## mercury zinc telluride (Hg2ZnTe3) in P1, #1, neutral Vac_Te (site 4 of 6), 24-site supercell
PBEsol results
calculated widest gap in the density of states around E_F: 0.394 eV
calculated occupied-unoccupied gap: 0.394 eV

## ordered Ge2Sn0.5Si0.5N4 in Pm, #6
PBEsol results
remark: doubtful
E_form: -0.21 eV per atom

## lead cadmium telluride (PbCdTe2) in R-3m, #166, (10-10) facet, film thickness 6.5 Å
r2SCAN results
EA: 4.02 eV

## IrPtGe2 in Pmn21
LDA results
near-Fermi-level density of states (DOS, window half-width ≈ 0.2 eV): 0.146 states/eV per atom

## Na6TlBi intermetallic in R-3m, #166, neutral Vac_Tl, 32-site supercell, all Δμ = 0 relative to the elemental phases
PET-OMat-S (machine-learned potential) results
E_f: 0.48 eV

## ScVAl2 intermetallic in Pmmm, #47, (110) facet, film thickness 9.1 Å
PBE results
near-Fermi-level density of states (DOS, window half-width ≈ 0.2 eV): 1.200 states/eV per atom

## lanthanum nickel carbide (LaNiC2) in Amm2, #38, (010) facet, film thickness 9.1 Å
vdW-DF-cx results
WF: 3.12 eV

## TiGeSi in F222, #22, Al_Ge, 1/12 substitution
r2SCAN+D3(BJ)-ATM results
near-Fermi-level density of states (DOS, window half-width ≈ 0.4 eV): 0.369 states/eV per atom

## titanium sulfide (TiS2) in I-42d, #122, (110) facet, film thickness 5.7 Å
HSE06 results
remark: doubtful: the cells may differ in a second way, such as a distortion that only some of them made, so their differences needn't come from the stated change
calculated energy gap: 1.78 eV
measured: TiS2 (P-3m1): band gap 0.3 eV (give or take 0.1, an indirect gap, at an unstated temperature, by angle-resolved photoemission, on a nearly stoichiometric sample)

## ordered LiZn0.5Cd0.5P in P-4m2, #115, Pb_Li (4-fold site), x_Pb = 12.5%
WC results
calculated occupied-unoccupied gap: 0.000 eV

## Sr2Sc2CAs2 in P-6m2, Ba substituting for Sr, 1 in 8
PBE results
near-Fermi-level density of states (DOS, window half-width ≈ 0.4 eV): 0.381 states/eV per atom

## magnesium cobalt sulfide (MgCo2S4) in Fd-3m, #227, neutral Cu_i, 28-site supercell
PBEsol results
remark: doubtful: the moment doesn't fit the electron count, so bands are partly filled on this k-mesh
net magnetic moment of the simulation cell (spin only): 0.655 μB
maximum site-projected spin moment: 0.361 μB

## CuAu-ordered InAlAs2 in P-4m2, neutral Al vacancy, 32-atom cell
PBEsol results
average outward displacement of the defect's nearest neighbors: -0.276 Å
maximum displacement of a host atom from its unrelaxed position: 0.300 Å

## magnesium aluminum antimonide (Mg4AlSb) in R-3m, #166, (11-20) facet, film thickness 4.7 Å
LDA results
VBM depth below vacuum: 3.94 eV

## Cd2AsPSe6 in R3, sheet, 1 layer
rVV10 results
mean nearest-neighbour distance: 2.410 Å
vertical height h between the lowest and highest atoms: 3.669 Å
length of lattice vector a: 6.667 Å

## ordered Sn0.375Ge0.625 in Amm2, #38
PBE results
average volume per atom: 28.6 A^3/atom